DFT results

[DFT-PBEsol] monoclinic Al2SeS in P2/m (remark: without LO-TO splitting): top optical phonon = 468 cm-1
[DFT-PBEsol] orthorhombic MgGeAs2 in Pna21: volume = 24.7 Å³/atom
[DFT-HSE06] cubic Ba2LaFeO6 in Fm-3m (remark: not the ground state; without LO-TO splitting): top optical phonon = 702 cm-1
[PET-MAD-S 1.6+D3(BJ) (machine-learned potential)] rhombohedral WSTe in R3m, -0.5% biaxial strain in the (0001) plane: volume = 21.0 Å³/atom
[RPA@r²SCAN] cubic KNaLiAlH6 in F-43m (remark: doubtful: the cell and its end members may not have kept one structure): energy of mixing from K2LiAlH6 and Na2LiAlH6 in the Fm-3m structure = 10.68 meV/atom
[DFT-r2SCAN] orthorhombic Ga3AlP2As2 in Amm2: lowest optical phonon at the zone centre (negative if imaginary) = 66.81 cm⁻¹, mean lattice thermal conductivity at 300 K = 37.67 W/(m K), mean lattice thermal conductivity at 300 K with a single isotope of each element = 38.64 W/(m K)
[HSE12s] Ta2Nb7 in C2/m, -1% biaxial strain in the (100) plane: density of states within about 0.2 eV of the Fermi level = 1.201 states/eV per atom, energy relative to the unstrained cell = 2.071 meV/atom, mean in-plane stress, positive in tension = -1.674 GPa
[DFT-PBEsol] Ga3P2Sb in I-4m2, at 3 GPa (remark: without LO-TO splitting): top optical phonon = 358 cm-1; vs measured: Ga3P2Sb (alloy, F-43m): highest zone-centre phonon 335 cm⁻¹ (film, Raman scattering)
[MACE-MPA-0 (machine-learned potential)] delafossite YCuO2 in R-3m, -2% biaxial strain in the (11-20) plane: volume = 15.6 Å³/atom
[SevenNet-0 (machine-learned potential)] monoclinic CaInGe in C2/m: lowest optical phonon at the zone centre (negative if imaginary) = 43.42 cm⁻¹
[DFT-PBEsol] cubic MgScIrRh in F-43m: elastic constant C44 = 82.43 GPa, Drude plasma energy (mean over directions) = 6.472 eV, resistivity times mean free path, ρλ (mean over directions) = 9.056 10⁻¹⁶ Ω m², Poisson's ratio (Hill average) = 0.298, longitudinal speed of sound in a polycrystal = 5.068 km/s, transverse speed of sound in a polycrystal = 2.719 km/s
[DFT (LDA)] CaZnAg4 in F-43m: volume = 18.5 Å³/atom
[r²SCAN+D4] monoclinic KRbCaZn2Se4 in Cm: mean electron mass = 0.25 m_e
[r²SCAN+rVV10] Mn6N in P-31m, -1.6% biaxial strain in the (0001) plane: density of states within about 0.2 eV of the Fermi level = 0.995 states/eV per atom, energy relative to the unstrained cell = 8.820 meV/atom, mean in-plane stress, positive in tension = -9.284 GPa
[DFT-r2SCAN] tetragonal HfNi2Cu in P4/mmm: density = 11.22 g/cm³, mean distance to the nearest neighbour = 2.527 Å, lattice constant a = 3.164 Å, lattice constant c = 5.314 Å, mean distance from the Hf site to its 10 nearest neighbours = 2.656 Å
[DFT-PBEsol] trigonal MgZn5O6 in P3m1: energy of formation = -1.67 eV/atom
[EAM (force field)] monoclinic TaW2Mo in Pm (remark: without LO-TO splitting): top optical phonon = 238 cm-1
[OFR2] CuNi4Al5 in P4/mmm: energy of formation = -0.58 eV/atom
[vdW-DF2] trigonal ScAgTe2 in P-3m1: volume = 30.1 Å³/atom
[DFT-r2SCAN] monoclinic BaZrSi2O7 in C2, on the lattice of SrZrSi2O7 (remark: without LO-TO splitting): top optical phonon = 1015 cm-1
[DFT-r2SCAN] MoRuRhPt in Pmmm: energy of formation = -0.18 eV/atom
[MACE-MPA-0 (machine-learned potential)] tetragonal NbPt6Ga in P4/mmm: volume = 15.7 Å³/atom
[PET-OMat-S (machine-learned potential)] trigonal Sc2CdGa3 in P3m1: bulk modulus = 74 GPa
[MS-PBEl] Na2ScGaS4 in I-4: mean electron mass = 0.88 m_e